Formula; Symmetry; Case; Method; Remark; Result; measured
Sc2InAlN4; C2/m; +0.8% uniaxial strain along [100]; PBE; doubtful; electron band mass 0.64 m_0; -
ordered Ga0.5Al0.5N; P3m1, trigonal; P3m1 site ordering, fraction of unlike pairs = 33%; LDA; -; volume 10.9 A^3/atom; -
ordered In2.5Ga0.5N2As; P31m, trigonal; -; SevenNet-0 (machine-learned potential); -; B_0 80 GPa; -
MnPSe3; C2/m, monoclinic; -; LDA+U; -; "harmonic mean of the directional hole effective masses 0.659 m_0; largest local spin magnetic moment μ_spin 4.392 μ_B"; MnPSe3 (R-3): ordered moment = 4.74 μB (for Mn, 4.2 K, neutron powder diffraction)
PtS; -; nanosheet; SevenNet-0 (machine-learned potential); without LO-TO splitting; highest optical phonon frequency at Γ 300 cm-1; -
Ru2GdKS6; P4/mmm, tetragonal; -; PBE; -; computed bandgap 0.00 eV; -
MoSnPt2S8; C2/m; -; PET-OMat-S (machine-learned potential); without LO-TO splitting; highest optical phonon frequency at Γ 327 cm-1; -
Sb2Sr2MgFe2O8; I4/mmm, tetragonal; -; optB88-vdW; -; largest local spin magnetic moment μ_spin 2.398 μ_B; -